Crystal & Space group & Theory & Remark & Formation energy [eV/atom] & measured \\
\hline
GeO2 (germanium dioxide) & I41/amd & DFT-PBEsol & - & -1.67 & GeO2 (phase not stated): formation enthalpy = -535 kJ/mol \\
ordered PbS0.2Se0.4Te0.4 & Imm2 & PET-MAD-S 1.6 (machine-learned potential) & - & -0.59 & - \\
Sr3BAsO3 & P63/mmc & MACE-MPA-0 (machine-learned potential) & - & -2.47 & - \\
ordered Ta0.5Nb0.5O2 & Cmmm & revPBE & - & -2.53 & - \\
β-Si3N4 & P63/m & DFT-PBEsol & doubtful: it includes the strain energy of another functional's geometry & -1.25 & formation enthalpy = -828 kJ/mol (powder, 298.15 K, fluorine combustion calorimetry) \\
Li4RuIrO6 & C2 & DFT-PBE & - & -1.46 & - \\
Mn5FeSn2 & Amm2 & rev-vdW-DF2 & doubtful: it includes the strain energy of another functional's geometry & 0.10 & - \\
BaPbSn2O6 & I4mm & PW91 & doubtful: it includes the strain energy of another functional's geometry & -1.80 & - \\
Cd3S2Se & P3m1 & DFT-r2SCAN & - & -0.80 & - \\
Mg4ReGa & F-43m & MACE-MPA-0 (machine-learned potential) & - & 0.57 & - \\
ScMnBC & P4mm & rVV10 & doubtful: it includes the strain energy of another functional's geometry & -0.18 & - \\
Ca3PCl3 & Pm-3m & PET-MAD-S 1.6 (machine-learned potential) & - & -2.33 & - \\
InAlS3 & Cm & revPBE+D3(BJ) & doubtful: it includes the strain energy of another functional's geometry & -0.92 & - \\
CsBMo2O8 & P-3m1 & DFT-r2SCAN & doubtful: it includes the strain energy of another functional's geometry & -1.98 & - \\
InCuO & Cmme & DFT-r2SCAN & doubtful: it includes the strain energy of another functional's geometry & -0.54 & - \\
B3SbP4 & P-4m2 & RPBE & doubtful: it includes the strain energy of another functional's geometry & -0.08 & - \\
ordered Sn0.25Ge0.75 & P3m1 & DFT (LDA) & - & 0.07 & - \\
VMoB4 & P-6m2 & DFT-PBEsol & - & -0.58 & - \\
Pd2Si (palladium silicide) & Pnma & DFT-PBE & doubtful: it includes the strain energy of another functional's geometry & -0.65 & Pd2Si (P-62m): formation enthalpy = -240 kJ/mol (298 K) \\
VPtS4 & P2/m & WC & doubtful: it includes the strain energy of another functional's geometry & -0.62 & - \\
beta-copper(I) iodide & P63mc & DFT-PBE & - & -0.26 & CuI (F-43m): formation enthalpy = -68.2 kJ/mol (298 K) \\
Au7In3Sn2Bi3 & P3m1 & rev-vdW-DF2 & doubtful: it includes the strain energy of another functional's geometry & -0.04 & - \\
Sc5N4P & R-3m & DFT-PBE & - & -1.74 & - \\
ScAuC & P63mc & DFT-PBE & - & 0.09 & - \\